vdW-DF-cx gives monoclinic ordered ReS₁.₂₅Te₀.₇₅ in Pm a mean atomic volume of 20.2 A^3/atom.
r²SCAN+D3(BJ) gives orthorhombic Mo$_{3}$NbS$_{8}$ in Pmm2 (+3% uniaxial strain along [001]) a lattice parameter along the a axis of 3.192 Å, a lattice parameter b of 12.12 Å, a unit-cell parameter c of 5.738 Å, a calculated density of 4.767 g/cm³, an average nearest-neighbor distance ⟨d$_{NN}$⟩ of 2.414 Å and a shortest Nb nearest-neighbour distance of 2.434 Å.
GGA-PBE predicts that trigonal GaCuS$_{2}$ in P3m1 (remark: doubtful: the average over energy may be far from the value at the Fermi level itself, and can even change the other way) has an electronic DOS in a window of about ±0.2 eV centered on the Fermi energy of 0.131 states/eV per atom.
PBE0 predicts that Al2AsSb in Pmn21 (on the lattice of Ga2AsSb) has a computed E$_{gap}$ of 2.18 eV.
PET-OMAD-S (machine-learned potential) gives Ta4WC5 in C2/m a mean atomic volume of 10.8 A^3/atom.
r²SCAN predicts that rhombohedral TiScO$_{3}$ in R$\bar{3}$c has a net magnetization of 0.20 μB per atom.
r²SCAN predicts that hexagonal Nb$_{5}$TaC$_{6}$ in P$\bar{6}$ has a calculated density of 8.125 g/cm³, an average nearest-neighbor distance ⟨d$_{NN}$⟩ of 2.166 Å, a lattice parameter along the a axis of 5.314 Å, a unit-cell parameter c of 5.997 Å and an avg. NN distance at the C site (5 neighbors) of 2.194 Å.
r²SCAN gives NaCl-type MgTe (+1% biaxial strain in the (001) plane) an E$_{strained}$ − E$_{unstrained}$ of 1.509 meV per atom and a mean in-plane normal stress in the tension-positive convention of 1.006 GPa.
GGA-PBEsol gives monoclinic PtCo$_{2}$Ir in C2/m (+1% biaxial strain in the (001) plane) a net magnetization of 1.02 μB per atom.
rev-vdW-DF2 gives monoclinic ordered Sn$_{0.25}$Ge$_{0.75}$Se in Pm (+1% uniaxial strain along [100]) a mean atomic volume of 24.6 A^3/atom.
PBE+D3(BJ) predicts that a sheet of Bi2InSbTe6 (remark: doubtful) has an EA of 4.87 eV.
GGA-PBEsol gives tetragonal SrC$_{2}$ (+2% uniaxial strain along [001]) a mean atomic volume of 18.8 A^3/atom. In the lab, unstrained SrC2 (I4/mmm) shows a volume of 19.09 Å³/atom (diffraction).